First-principles data

crystal & symmetry & expt. & method & remark & E$_{form}$ [eV/atom] \\
\hline
tetragonal BaSr$_{2}$AlO & #123 & - & r2SCAN+rVV10 & - & -1.27 \\
tetragonal Ta$_{4}$Ru$_{5}$Zn & #123 & - & PBEsol & - & -0.33 \\
Cu4Al4S4Te3Se & Pm & - & PET-MAD-S 1.6 (machine-learned potential) & - & -0.66 \\
monoclinic Sc$_{2}$Ge$_{2}$Te$_{5}$ & #8 & - & optPBE-vdW & doubtful: it includes the strain energy of another functional's geometry & -0.70 \\
Y2FeGa6 & Fm-3m & - & r2SCAN & - & -0.54 \\
rhombohedral K$_{3}$RbCdP$_{2}$ & #160 & - & PET-OMat-S (machine-learned potential) & - & -0.35 \\
trigonal PbHgSSe & #156 & - & r2SCAN & - & -0.44 \\
Ta2N & P-31m & formation enthalpy = -270.7 kJ/mol, or -0.9352 eV/atom (298.15 K, combustion bomb calorimetry) & PET-OMAD-S (machine-learned potential) & - & -1.08 \\